DFT results

[r²SCAN] BiAsSeTe2, sheet, on the lattice of BiInSeTe2: calculated smallest direct gap = 1.051 eV
[HSE] LiCuS (P6_3/mmc), under biaxial strain of +3% in the (0001) plane: calculated smallest direct gap = 1.572 eV
[GW (G0W0@PBE)] cubic strontium titanium oxide (Pm-3m): calculated smallest direct gap = 3.680 eV [lab value: smallest direct gap 3.75 eV (perovskite, ellipsometry)]
[revPBE] In2AlP2Sb (I-4m2), under biaxial strain of +1.5% in the (001) plane: calculated smallest direct gap = 0.327 eV
[HSE06@PBE] orthorhombic GeS (Pnma), -1% uniaxial strain along [010]: calculated smallest direct gap = 1.750 eV [lab value: unstrained GeS (Pnma): smallest direct gap 1.6 eV (single crystal, room-temperature absorption)]
[HSE] Hf2TiS3Se3, two-dimensional crystal: calculated smallest direct gap = 1.607 eV
[GGA-PBE] LaBiAl2O6 (P4/mmm), fixed LaYAl2O6 cell: calculated smallest direct gap = 3.294 eV
[HSEsol] ZrSe2, sheet: calculated smallest direct gap = 1.865 eV
[HSE] Ag2MgC2O6 (R-3): calculated smallest direct gap = 3.532 eV
[HSE06@PBE] GeSi3 (P3m1), under biaxial strain of -1.5% in the (0001) plane: calculated smallest direct gap = 1.460 eV
[rVV10] AlBNP (P-6m2) (remark: doubtful: it relaxed to a cell whose proportions differ from the given one's by over 8%): calculated smallest direct gap = 0.640 eV
[WC] CaCdC2O6 (R-3): calculated smallest direct gap = 3.974 eV